compound; space group; case; theory; remark; net spin moment [μ_B/atom]; experimental value
SrRuO₃ (SRO); No. 74; +2% isotropic strain within the (010) plane; DFT-r2SCAN; -; 0.40; SrRuO3 (Pnma): net moment = 0.324 μB/atom (roughly, extrapolated to 0 K, by SQUID magnetometry, on a single crystal)
ZrPt5Co2; I4/mmm; spins alternating (100) planes; HSE12s; -; 0.00; -
ClFeKO₆; No. 149; at p = 5 GPa; PBEsol+SOC; -; 0.22; -
L12 uranium trialuminide; -; -; DFT (LDA); not the ground state; 0.50; -
MnAu2Ag6; P-1; +2% uniaxial strain along [100], other dimensions held; DFT-HSE06; -; 0.51; -
Ti4CoAu; P4/mmm; -; PBEsol+SOC; -; 0.06; -
intermetallic MnRh₃Ga₂; No. 164; uudd state; OFR2; -; 0.00; -
L12-ordered Fe₃Pt; -; +1.5% axial strain in the [110] direction; DFT-r2SCAN; -; 2.32; unstrained Fe3Pt (Cu3Au (L1_2) type, ordered, Pm-3m): saturation moment per atom = 2.2 μB (extrapolated to 0 K, magnetization)
BaCr2O5; Pmmn; -; PBEsol+U; -; 0.00; -
PSeU; No. 129; +1.6% axial strain in the [001] direction; DFT-r2SCAN; -; 0.83; unstrained PSeU (I4/mmm): saturation moment per atom = 0.3433 μB (5 K, spontaneous moment from easy-axis magnetisation)
LaGdNi4Ga2; P-6m2; -; LDA+U+SOC; -; 0.89; -
GaMn₄Nb₄Ni₄Tl₃; No. 215; -; TM; not the ground state; 0.50; -
CNaO₅Pu; No. 194; -; PBE0; -; 0.38; -
NiWO₄ (nickel tungstate); No. 13; parallel spins; PBEsol+U; doubtful: the cell isn't fully relaxed; 0.33; -
MnPd5Bi; P4/mmm; spins 120° spiral; DFT-PBEsol; -; 0.00; -
AlCoNO; No. 26; -; DFT-HSE06; not the ground state; 0.75; -